{"compound": "Rb2KMn2O4", "space_group": "Cmcm", "method": "PBE+U", "lattice parameter a [Å]": 6.371, "b [Å]": 10.34, "lattice parameter c [Å]": 11.00}
{"compound": "alpha-Sn", "space_group": "Fd-3m", "system": "at 3 GPa", "lab value": "Sn (Fd-3m) at ambient pressure: volume 34.19 Å³/atom (diffraction)", "method": "RPBE", "volume [Å3/atom]": 35}